Simulation summary

PBE predicts that orthorhombic CsPbBr3 in Pnma (+1.2% biaxial strain in the (001) plane) has an average volume per atom of 40.9 Å^3/atom. Experiment gives unstrained CsPbBr3 (Pnma) a volume of 39.66 Å³/atom (293 K, diffraction).

r2SCAN gives PbCd2Se3 in P-3m1 an average volume per atom of 25.1 Å^3/atom.